Simulation summary

MgSnO2 (space group #99) / DFT (LDA) / average volume per atom: 16.6 A^3/atom
ordered TlCl0.5I0.5 (space group #38) / rev-vdW-DF2 / average volume per atom: 35.5 A^3/atom
SnCuNiCo (space group #11), under uniaxial strain of +0.75% in the [001] direction / DFT-PBE / average volume per atom: 13.5 A^3/atom
InAgOSe (space group #156) / MACE-MPA-0 (machine-learned potential) / average volume per atom: 21.4 A^3/atom
MoTiC (space group #156), -2.4% (10-10) biaxial strain / PET-OMat-S (machine-learned potential) / average volume per atom: 12.3 A^3/atom
zinc(II) oxide (ZnO) (space group #186) / DFT-PBE / average volume per atom: 12.4 A^3/atom
LuNi2B2C (space group I4/mmm), -0.75% uniaxial strain along [110] / DFT-PBEsol / average volume per atom: 10.2 A^3/atom
SnHgPb3S5 (space group #107) / PET-MAD-S 1.6 (machine-learned potential) / average volume per atom: 25.9 A^3/atom
Zn2AuCo (space group #123) / DFT-PBEsol / average volume per atom: 13.3 A^3/atom
ordered Mg0.25Zn0.75S0.5Se0.5 (space group #38) / DFT (LDA) / average volume per atom: 21.0 A^3/atom
ordered Cd0.75Zn0.25S0.75Se0.25 (space group #156) / Stillinger-Weber (force field) / average volume per atom: 24.3 A^3/atom
Al2NiRu (space group #65), 67% unlike-species pairs, P4/mmm ordering / PET-OMat-S (machine-learned potential) / average volume per atom: 12.8 A^3/atom
ZnMnS2 (space group #8) / DFT-PBEsol / average volume per atom: 19.5 A^3/atom
NiFeBa2O6 (space group #123) / DFT-PBE / average volume per atom: 12.6 A^3/atom
2H-silver indium oxide (space group #194) / DFT-PBEsol / average volume per atom: 14.7 A^3/atom [measured: AgInO2 (R-3m): volume = 14.63 Å³/atom (diffraction)]
CuMgO2 (space group #187), +2% (0001) biaxial strain / DFT-PBEsol / average volume per atom: 11.1 A^3/atom
Ni2GeSi (space group Pmn21), -1% biaxial strain in the (001) plane / DFT-PBEsol / average volume per atom: 12.4 A^3/atom
Ba2TiSnO6 (space group Amm2) / DFT-PBEsol / average volume per atom: 13.6 A^3/atom
cubic Ba2BiTaO6 (space group Fm-3m) / DFT (r2SCAN) / average volume per atom: 15.9 A^3/atom
CoAgCu (space group Imm2), at 6 GPa / PET-OMat-S (machine-learned potential) / average volume per atom: 13.1 A^3/atom
InSbSe2Te (space group #160) / PBE+D3(BJ) / average volume per atom: 27.4 A^3/atom
RuTiSr2O6 (space group #123) / DFT-PBEsol / average volume per atom: 11.8 A^3/atom
ordered Hf0.5Zr0.5S2 (space group #59) / DFT-PBE / average volume per atom: 20.7 A^3/atom
h-MgO (space group P63/mmc) / DFT (LDA) / average volume per atom: 10.7 A^3/atom [measured: MgO (Fm-3m): volume = 9.35 Å³/atom (300 K, diffraction)]
Ni2PdCoSi8 (space group #8), pressurized to 3 GPa / DFT (r2SCAN) / average volume per atom: 13.2 A^3/atom
VInP2Cl2 (space group #8) / DFT (LDA) (remark: doubtful) / average volume per atom: 22.5 A^3/atom
CoFe (space group Cmmm) / SevenNet-l3i5 (machine-learned potential) / average volume per atom: 11.4 A^3/atom [measured: CoFe (Pm-3m): volume = 11.66 Å³/atom (diffraction)]
Ni3Fe13 (space group #123) / DFT-PBE / average volume per atom: 11.6 A^3/atom
VZr3Hf2N6 (space group #5), under uniaxial strain of +3% in the [010] direction / DFT (r2SCAN) / average volume per atom: 11.6 A^3/atom
daubréelite (iron chromium sulfide), pressurized to 5 GPa / LAK / average volume per atom: 17.6 A^3/atom [measured: FeCr2S4 (Fd-3m) at ambient pressure: volume = 17.85 Å³/atom (diffraction)]
NiNa2O6 (space group #148) / DFT-PBE / average volume per atom: 11.0 A^3/atom
Ag2CaO2 (space group #141) / MACE-MPA-0 (machine-learned potential) / average volume per atom: 16.1 A^3/atom